DFT results

C4OS5 (Pc), at 4 GPa by HSE12s -> calculated E_gap 2.0 eV
Hf4Al3 (P6/mmm), +1.5% biaxial strain in the (0001) plane by PET-OMat-S (machine-learned potential) -> volume per atom 20 Å³ per atom
CH₆N₃O₄Re (P1̄, triclinic) by r²SCAN+rVV10 -> strong optical absorption onset E_onset at 10 μm⁻¹ 4.604 eV, reflectance R at λ = 589 nm 10.08 %, optical constant n at 589 nm 1.930, extinction coefficient at 589 nm 0.000, optical constant n at 193 nm 2.106, extinction coefficient at 193 nm 0.551
Pt₂PdSe₆ (P3̄1c, trigonal) by rVV10 -> volume per atom 22 Å³ per atom
L12 VPt₃, at a pressure of 1.5 GPa by DFT-PBEsol -> volume per atom 14 Å³ per atom [measured: VPt3 (Pm-3m) at ambient pressure: volume = 14.59 Å³/atom (diffraction)]
V₃Mn₂Al (P4/mmm, tetragonal) by PET-OMat-S (machine-learned potential) -> B_0 177 GPa
Ni2AgSn6 (C2/m), +0.75% biaxial strain in the (001) plane by DFT-r2SCAN -> DOS within ~0.2 eV of E_F 0.441 states/eV per atom, energy difference ΔE with respect to the unstrained lattice 0.419 meV atom⁻¹, ⟨σ_∥⟩ (tension positive) 0.453 GPa
ScPt₆Cd (P4/mmm, tetragonal), keeping the ScPt₆Zn lattice by DFT-r2SCAN -> average nearest-neighbor distance 2.766 Å, mean Cd-site bond distance (CN = 12) 2.798 Å
Ac₂SeTeH₂ (P3̄m1, trigonal), keeping the Ac₂SeTeF₂ lattice by DFT-HSE06 -> calculated E_gap 2.9 eV
La₂CuSi₂ (C2/m, monoclinic) by PET-OMAD-S (machine-learned potential) (remark: without LO-TO splitting) -> highest optical phonon frequency at Γ 390 cm^-1
LaTaN₂O (Fmmm, orthorhombic), +1.5% (100) biaxial strain by B3PW91 -> calculated direct band gap 1.994 eV [measured: unstrained LaTaN2O (alloy, Imma): band gap = 2.0 eV (optical measurement)]
L12 VRh₃, +1.6% biaxial strain in (001), no Poisson relaxation by PET-MAD-S 1.6 (machine-learned potential) -> energy difference ΔE with respect to the unstrained lattice 11.23 meV atom⁻¹, ⟨σ_∥⟩ (tension positive) 8.192 GPa
FePtAl (P6₃/mmc, hexagonal) by DFT-HSE06 -> calculated E_gap 0.0 eV
Pb₂MnNSb (P4/mmm, tetragonal) by DFT-HSE06 (remark: not the ground state; doubtful: it includes the strain energy of another functional's geometry) -> formation energy per atom 0.2 eV atom⁻¹
In3Ga2As3Sb2 (Imm2), +1.5% uniaxial strain along [010] by MACE-MPA-0 (machine-learned potential) -> volume per atom 30 Å³ per atom
AsNO (I2₁2₁2₁, orthorhombic) by DD-r²SCANH -> calculated direct band gap 5.986 eV